Calculated properties

SiC2N4 (Pn-3m, #224) was studied in DFT (r2SCAN), where its lowest optical phonon at the zone centre (negative if imaginary) equals -65.89 cm⁻¹, its mean electronic relative permittivity equals 2.473, its long-wavelength refractive index (mean over directions) equals 1.573 and its birefringence (extraordinary less ordinary index) equals 0.000.
Sc3Pt2 (P-3m1) was studied in DFT (r2SCAN), where its formation energy equals -1.18 eV per atom.
MgCa2F6 (P-31m, #162) (-1.5% [0001] uniaxial strain) was studied in HLE17, where its calculated smallest direct gap equals 8.945 eV.
Within OFR2, ZnAg2TiS4 (I-4, #82) is found to have a volume of 21.3 Å³ per atom.
Within DFT-LDA, Nb3Co2Ga3 (P-62m) is found to have a density of states within about 0.2 eV of the Fermi level of 0.943 states/eV per atom and a largest spin moment on one atom of 0.000 μB.
hexagonal perovskite Ba5Ta4O15 (+1.6% [1-100] uniaxial strain) was studied in PET-OMat-S (machine-learned potential), where its volume equals 15.0 Å³ per atom. In experiments on unstrained Ba5Ta4O15 (P-3m1), the volume is 14.23 Å³/atom (diffraction).
ordered Al0.25In0.75O (Amm2, #38) was studied in DFT (PBEsol), where its transverse speed of sound in a polycrystal equals 2.171 km/s and its elastic Debye temperature equals 285.2 K.
YCuSTe (R-3m, #166) was studied in DFT-LDA, where its formation energy equals -1.18 eV per atom.
Within DFT (PBEsol), Ba2SH2 (P-3m1, #164) is found to have an electron effective mass of 0.67 electron masses.
NbNi4 (I4/m) was studied in DFT (PBEsol) (remark: without LO-TO splitting), where its highest zone-center phonon equals 248 cm⁻¹.
Within DFT (r2SCAN), NbIr2 (Cmcm, #63) is found to have a density of 17.24 g/cm³, a mean distance to the nearest neighbour of 2.727 Å, a lattice constant a of 8.442 Å, a lattice constant b of 4.930 Å, a lattice constant c of 4.418 Å and a mean distance from the Ir site to its 12 nearest neighbours of 2.780 Å.
Within B3LYP, CdSc2O4 (P-42m) is found to have a lowest optical phonon at the zone centre (negative if imaginary) of 110.4 cm⁻¹.
Within DFT (r2SCAN), ordered CuIn0.5Al0.5S1.5Se0.5 (P1, #1) is found to have a lowest optical phonon at the zone centre (negative if imaginary) of 68.81 cm⁻¹.
RbNaAsH (P3m1, #156) was studied in DFT (PBEsol), where its lowest optical phonon at the zone centre (negative if imaginary) equals 62.36 cm⁻¹.
Within PET-MAD-S 1.6 (machine-learned potential), GaAl6N3As4 (R3m, #160) is found to have a shear modulus (Hill average) of 48.65 GPa, a Young's modulus (Hill average) of 125.0 GPa, an elastic constant C11 of 149.9 GPa, an elastic constant C12 of 58.42 GPa, an elastic constant C13 of 59.15 GPa and an elastic constant C33 of 231.4 GPa.
Within hybrid DFT (HSE06), YCuTl5 (P4/mmm, #123) is found to have a bulk modulus of 48 GPa.
Within DFT (r2SCAN), ordered Cd0.5Hg0.5C2N2Se2 (I-4, #82) is found to have a volume of 23.0 Å³ per atom. When Cd0.5Hg0.5C2N2Se2 (I-4) is measured, the volume is 21.87 Å³/atom (291 K, diffraction).
Within DFT-LDA, Sn2PbSiO8 (Cmmm, #65) is found to have a hole mass (harmonic mean over directions) of 1.562 m_e.
Rh3Co (Pm-3m, #221) was studied in TPSS, where its magnetic moment equals 0.77 μB per atom.
Within hybrid DFT (HSE06), ordered Sn0.5Ge0.5S (Pm, #6) (remark: doubtful: it includes the strain energy of another functional's geometry) is found to have a formation energy of -0.28 eV per atom.
ordered Mg0.75Zn0.25Se (P-43m, #215) was studied in DFT (PBEsol), where its calculated band gap equals 2.08 eV.
RbKNaRhH6 (P3m1) was studied in DD-RSH-CAM, where its calculated band gap equals 6.36 eV.
KHg2AlS4 (I222) (at 1 GPa) was studied in DFT (PBEsol) (remark: without LO-TO splitting), where its highest zone-center phonon equals 439 cm⁻¹.
Within HSEsol, K3O4Cl (I4/mmm) is found to have a volume of 20.2 Å³ per atom.
Within hybrid DFT (HSE06), TiV2Rh9 (P-3m1, #164) is found to have a volume of 13.4 Å³ per atom.
ordered Ga0.8Al0.2P0.8As0.2 (I-4m2, #119) was studied in HISS+SOC, where its calculated band gap equals 2.30 eV.
Within RPA@r2SCAN, TaMoCo2 (Cmmm, #65) (remark: doubtful: it includes the strain energy of another functional's geometry) is found to have a formation energy of 0.04 eV per atom.
Within DFT (PBEsol), ordered Al1.5Ga0.5SiO5 (Pnn2, #34) is found to have a formation energy of -2.82 eV per atom.
In2GaN2As (P3m1, #156) was studied in DFT (r2SCAN), where its lowest optical phonon at the zone centre (negative if imaginary) equals 26.23 cm⁻¹.
Within optB86b-vdW+U+SOC, Gd2B (R-3m, #166) is found to have a density of states within about 0.2 eV of the Fermi level of 1.371 states/eV per atom, a largest spin moment on one atom of 7.033 μB and a largest orbital moment on one atom, in size of 0.013 μB.
η-Mn3N2 (I4/mmm) (-2.4% uniaxial strain along [001]) was studied in DFT-LDA, where its density of states within about 0.4 eV of the Fermi level equals 0.465 states/eV per atom and its largest spin moment on one atom equals 3.477 μB. As measured, unstrained Mn3N2 (I4/mmm) has an ordered moment of 3.4 μB (for Mn, 11 K, neutron powder diffraction).
Within DFT-LDA, ordered In0.75Al0.25P0.5Sb0.5 (P3m1, #156) is found to have a formation energy of -0.13 eV per atom.